{"compound": "IrTiHf₂Si₄", "space_group": "Pm, monoclinic", "method": "GGA-PBEsol", "mean atomic volume [Å^3/atom]": 15}
{"compound": "BiFe", "space_group": "Cmcm, orthorhombic", "method": "PET-OMat-S (machine-learned potential)", "remark": "not the ground state; doubtful: it relaxed to a cell whose proportions differ from the given one's by over 8%", "mean atomic volume [Å^3/atom]": 21}
{"compound": "Al8As7Sb", "space_group": "Pmm2", "method": "PET-OMat-S (machine-learned potential)", "mean atomic volume [Å^3/atom]": 24}
{"compound": "2H-NbSe2", "space_group": "P63/mmc", "system": "+0.5% biaxial strain in the (0001) plane", "method": "PBE+D3(BJ)", "mean atomic volume [Å^3/atom]": 21, "expt.": "unstrained NbSe2 (P63/mmc): volume 21.44 Å³/atom (diffraction)"}
{"compound": "ZnMgO₂", "space_group": "R-3m, rhombohedral", "method": "GGA-PBEsol", "mean atomic volume [Å^3/atom]": 10}
{"compound": "GaInO₃", "space_group": "R-3, rhombohedral", "system": "+0.5% uniaxial strain parallel to [1-100]", "method": "PET-OMat-S (machine-learned potential)", "mean atomic volume [Å^3/atom]": 12, "expt.": "unstrained GaInO3 (P63/mmc): volume 11.42 Å³/atom (diffraction)"}
{"compound": "NbVO₄", "space_group": "Cmmm, orthorhombic", "method": "GGA-PBEsol", "mean atomic volume [Å^3/atom]": 11}
{"compound": "Sc2AlN3", "space_group": "C2/c", "system": "+0.5% biaxial strain in the (100) plane", "method": "PET-MAD-S 1.6 (machine-learned potential)", "mean atomic volume [Å^3/atom]": 10}